Simulation summary

Tl$_{2}$O$_{2}$(CO$_{3}$) in Fmm2, orthorhombic by r2SCAN+rVV10 => average volume per atom 12.2 A^3/atom
NiAsP in Pmn2$_{1}$, orthorhombic by r2SCAN meta-GGA => average volume per atom 15.0 A^3/atom
K2S2O7 in P1 by DFT (PBEsol) => average volume per atom 16.6 A^3/atom [experiment: K2S2O7 (C2/c): volume 14.95 Å³/atom (diffraction)]
LaMnSnH in P4/nmm, tetragonal by r2SCAN+rVV10 => average volume per atom 19.7 A^3/atom
NdC₄SeI in P3̄m1 by r2SCAN meta-GGA => average volume per atom 22.5 A^3/atom
Rb2ZnCo2S4 in P42/nnm by r2SCAN meta-GGA => average volume per atom 23.0 A^3/atom
YBiPoSe2 in P63mc by optB86b-vdW => average volume per atom 30.6 A^3/atom
ScCuGe in R3m, rhombohedral by r2SCAN meta-GGA => average volume per atom 16.7 A^3/atom
Na4SnSe4 in P-421c by r2SCAN meta-GGA => average volume per atom 27.0 A^3/atom
BaSbS in P4/nmm, tetragonal by r2SCAN meta-GGA => average volume per atom 33.2 A^3/atom
ordered Rb$_{0.5}$Na$_{0.5}$InTe$_{2}$ in R$\bar{3}$m, rhombohedral by r2SCAN+rVV10 => average volume per atom 32.5 A^3/atom
Li$_{2}$CeAs$_{2}$ in P$\bar{3}$m1, trigonal by r2SCAN meta-GGA => average volume per atom 21.6 A^3/atom
Ti$_{3}$Rh$_{2}$IrAs$_{3}$ in P3m1, trigonal by r2SCAN meta-GGA => average volume per atom 16.9 A^3/atom
Tl$_{2}$CoI$_{4}$ in P2$_{1}$, monoclinic by r2SCAN meta-GGA => average volume per atom 40.7 A^3/atom
Zr$_{5}$AlSb$_{3}$ in P6$_{3}$/mcm, hexagonal by r2SCAN meta-GGA => average volume per atom 21.2 A^3/atom
UTaO$_{4}$ in R$\bar{3}$m, rhombohedral by r2SCAN+U => average volume per atom 12.1 A^3/atom
YIr$_{3}$Si$_{2}$ in P6/mmm, hexagonal by r2SCAN meta-GGA => average volume per atom 16.1 A^3/atom
Cs$_{3}$As in I4/mcm, tetragonal by r2SCAN+rVV10 => average volume per atom 70.2 A^3/atom [experiment: Cs3As (P63cm): volume 46.77 Å³/atom (293 K, diffraction)]
GdZnBr5 in P4/n by r2SCAN+rVV10 => average volume per atom 30.9 A^3/atom
LiCrCl$_{3}$ in Cc, monoclinic by r2SCAN+U => average volume per atom 20.3 A^3/atom
AcPtSi in I4$_{1}$md, tetragonal by r2SCAN meta-GGA => average volume per atom 23.8 A^3/atom
Lu$_{2}$Hf$_{2}$O$_{7}$ in P$\bar{4}$m2, tetragonal by r2SCAN+rVV10 => average volume per atom 12.3 A^3/atom
LaMgZn$_{2}$ in Cmcm, orthorhombic by DFT (PBEsol) => average volume per atom 21.9 A^3/atom
Li$_{2}$BaF$_{4}$ in P2, monoclinic by r2SCAN meta-GGA => average volume per atom 11.7 A^3/atom
CaLaIr$_{4}$ in F$\bar{4}$3m, cubic, spin-unpolarized by r2SCAN meta-GGA => average volume per atom 18.5 A^3/atom
ThAu$_{2}$Al$_{2}$ in P4/nmm, tetragonal by r2SCAN meta-GGA => average volume per atom 20.1 A^3/atom
ThZr$_{2}$O$_{6}$ in C2/c, monoclinic by r2SCAN meta-GGA => average volume per atom 13.2 A^3/atom
KFeS2 in C2/c by HSE06 hybrid DFT => average volume per atom 26.4 A^3/atom [experiment: volume 24.80 Å³/atom (diffraction)]
CuB6S3 in R-3 by r2SCAN meta-GGA => average volume per atom 12.0 A^3/atom
TlInS2 in Fd-3m by r2SCAN+rVV10 => average volume per atom 23.5 A^3/atom [experiment: TlInS2 (P63/mmc): volume 23.63 Å³/atom (diffraction)]
InTaI$_{6}$ in P$\bar{3}$1c, trigonal by r2SCAN+rVV10 => average volume per atom 39.2 A^3/atom
RbLaIrO$_{6}$ in F$\bar{4}$3m, cubic by DFT (PBE) => average volume per atom 17.4 A^3/atom